crystal  symmetry  system  method  remark  compression modulus [GPa]  experiment
infinite-layer LaNiO2  -  -  PBEsol  -  166  -
AlTi4N3  P63/mmc, no. 194  -  BEEF-vdW  -  198  bulk modulus = 185 GPa (sound velocities)
wolframite-type InNbO4  -  -  rVV10  -  161  bulk modulus = 179 GPa (wolframite)
forsterite (Mg2SiO4)  Pnma  -  PBEsol  -  125  bulk modulus = 129 GPa (olivine, single crystal, Brillouin scattering)
ZrB12  Fm-3m  -  r2SCAN  -  239  bulk modulus = 234 GPa (from elastic constants measured at low temperature)
ZrSiS  P4/nmm, no. 129  -  BEEF-vdW  -  122  bulk modulus = 141 GPa (tetragonal PbFCl-type, high-pressure synchrotron XRD)
orthorhombic Cr3C2  -  -  RPBE  -  305  bulk modulus = 319 GPa (polycrystal, ultrasonic interferometry)
Na  Im-3m, no. 229  -  revPBE+D3  -  9  bulk modulus = 6.8 GPa (isothermal)
Ti2GaN  P63/mmc  -  revPBE+D3  -  179  bulk modulus = 189 GPa (anvil cell compression)
crocoite (PbCrO4)  -  -  vdW-DF3-opt2  -  51  bulk modulus = 57 GPa (powder, 295 K, X-ray diffraction in a diamond cell)
CdI2-type CoBr2  -  -  vdW-DF3-opt2  -  26  bulk modulus = 24.9 GPa
MnSiO3  P21/c, no. 14  -  r²SCANh  -  80  bulk modulus = 102 GPa (clinopyroxene P21/c)
Mn3Al2Si3O12  Ia-3d, no. 230  -  LAK  -  178  bulk modulus = 174 GPa (spessartine, 298 K)
delta-VN  -  -  optB88-vdW  -  321  VN (B1, Fm-3m): bulk modulus = 268 GPa (film on MgO substrate)
kieserite-type FeSO4·H2O  -  -  BEEF-vdW, Reuss's bound, as under hydrostatic pressure  -  42  bulk modulus = 45.2 GPa (high-pressure XRD)
Na3Li(SO4)2·6H2O  R3c, no. 161  -  BLYP  -  27  -
Y3Fe5O12  Ia-3d  -  revPBE  -  136  bulk modulus = 161.5 GPa (garnet, single crystal, 296 K, from single-crystal stiffnesses)
Ni  Fm-3m  -  r²SCAN, Reuss's bound at 300 K  -  208  bulk modulus = 183 GPa (fcc, polycrystal)
layered perovskite Sr2RuO4  I4/mmm, no. 139  -  r²SCAN+D4  -  149  -
MgAgAs-type ErPdSb  -  -  HSE06  -  99  -
Tb3Fe5O12  Ia-3d, no. 230  -  LAK  -  161  -
Pd  Fm-3m  -  r²SCAN+rVV10  -  196  bulk modulus = 180.8 GPa (300 K)
Mo2BC  Cmcm, no. 63  -  optB88-vdW  -  313  -
rutile-type ZnF2  -  on the r2SCAN structure  AFQMC, under hydrostatic pressure  in a supercell of 12 atoms, carried to the infinite crystal by the RPA  116  bulk modulus = 105.15 GPa (rutile, 296 K, adiabatic, Hill average from single-crystal elastic constants, ultrasonic pulse)